First-principles data

Compound, Symmetry, System, Functional, Atomic volume [Å³ per atom], measured
CuAu-I-type GaSb0.5As0.5, -, -, PW91, 27.3, -
wurtzite AlAs, P63mc, -, DFT (PBE), 23.6, AlAs (F-43m): volume 22.67 Å³/atom (diffraction)
monoclinic Y2ScInN4, P2/m, -1.6% biaxial strain in the (001) plane, DFT (PBEsol), 12.8, -
cubic ScPb2PTe6, Fm-3m, -, DFT (PBEsol), 30.8, -